Simulation summary

Mn2Fe3Co2 (Cm) (+1.8% shear strain between [010] and [001]) was studied in HSE12, where its density of states within about 0.2 eV of the Fermi energy equals 0.219 states/eV per atom, its spin polarisation near the Fermi level equals -15.25 % and its max. atomic spin moment ms equals 3.671 μ_B.
Within PBEsol+SOC, YMn3Al3GaO12 (R-3) (parallel magnetic moments) is found to have a net magnetic moment μ of 0.60 μB per atom.
Within SOGGA, V4InAlC2 (P-6m2) (under 9 GPa) is found to have an atomic volume of 11.7 Å³/atom.
AuZn2Pb (P4/mmm) was studied in PBEsol+D3(BJ), where its density of states within about 0.2 eV of the Fermi energy equals 0.352 states/eV per atom and its ⟨vF⟩ equals 10.76 10⁵ m/s.
NiCuAl (Imma) (under 4.5 GPa) was studied in r2SCAN meta-GGA, where its unit-cell parameter a equals 4.556 Å, its cell length b equals 4.786 Å, its c equals 6.579 Å, its density equals 6.908 g/cm3, its mean nearest-neighbor separation equals 2.439 Å and its d_min(Ni–first shell) equals 2.331 Å.
MgInCoCl6 (P312) was studied in DFT (PBEsol), where its conduction-band effective mass equals 1.67 m0.
SbPOCl8 (Pnma) (under 0.5 GPa) was studied in HSE06+D3(BJ), where its minimum optical phonon frequency ω_min at the Γ point (imaginary modes negative) equals 11.14 1/cm.
Within PBEsol+D3(BJ), Ga2Al2NAs3 (P-4m2) (ε_biax = +1.5% in the (001) plane) is found to have a calculated minimum vertical band gap of 0.503 eV.
Ge5Si4C (Imm2) (ε_biax = -1.5% in the (001) plane) was studied in MACE-MPA-0 (machine-learned potential), where its atomic volume equals 19.2 Å³/atom.
Within DFT (PBEsol), Ac2NOCl (P3m1) is found to have a minimum optical phonon frequency ω_min at the Γ point (imaginary modes negative) of 83.27 1/cm.
Within r2SCAN+rVV10, tin monoselenide (SnSe) (P2_1/m) (uniaxially strained by -2% along [100]) is found to have an atomic volume of 26.6 Å³/atom. Experimentally, unstrained SnSe (Fm-3m) has a volume of 27.27 Å³/atom (diffraction).
Mo3S4Se2 (Cm) (under 2 GPa) was studied in HSE06+D3, where its atomic volume equals 17.6 Å³/atom.